Simulation summary

r²SCAN run on ZrVNb2N4 (zirconium vanadium niobium nitride) (space group Pmm2) finished: volume = 11 Å³/atom
HSE06 run on SnCaP2O8 (space group C2/m) finished: volume = 13 Å³/atom
r2SCAN+D3(BJ) run on 2H-WSe2 (space group P63/mmc), +0.5% uniaxial strain along [11-20] finished: volume = 21 Å³/atom; vs measured: unstrained WSe2 (P63/mmc): volume 20.15 Å³/atom (diffraction)
PBEsol run on intermetallic CaCuNiGa2 (space group I-4m2) finished: volume = 17 Å³/atom
rigid-ion Morse (force field) run on titanium orthosilicate (space group I-4), +1.5% biaxial strain in the (001) plane finished: volume = 20 Å³/atom
SCAN+rVV10 run on Mg4TeS3 (space group Cm) finished: volume = 25 Å³/atom
r²SCAN run on intermetallic Ti2In (space group Cmcm) finished: volume = 18 Å³/atom
PET-OMat-S (machine-learned potential) run on ScInAl2N4 (scandium indium aluminum nitride) (space group C2/m) finished: volume = 10 Å³/atom
PBEsol run on intermetallic CoCu5 (space group P4/mmm) finished: volume = 11 Å³/atom
HSE06 run on intermetallic AlPd2Cu (space group Fm-3m) finished: volume = 14 Å³/atom
PBEsol run on CsK3H4 (cesium potassium hydride) (space group I4/mmm), at 3 GPa finished: volume = 21 Å³/atom
HSE06 run on ZrSiC2 (space group P63mc), -1.5% biaxial strain in the (0001) plane finished: volume = 13 Å³/atom
SCAN+rVV10 run on CaSrC2O6 (space group R-3) finished: volume = 13 Å³/atom; vs measured: CaSrC2O6 (Pmc21): volume 12.24 Å³/atom (diffraction)
rev-vdW-DF2 run on CaPd2As4 (calcium palladium arsenide) (space group I4/mmm) finished: volume = 23 Å³/atom
PBEsol run on intermetallic Pt2CuAl (space group P4/mmm) finished: volume = 14 Å³/atom
PBEsol run on SrAg2Ge2 (strontium silver germanide) (space group I4/mmm) finished: volume = 21 Å³/atom; vs measured: volume 21.49 Å³/atom (diffraction)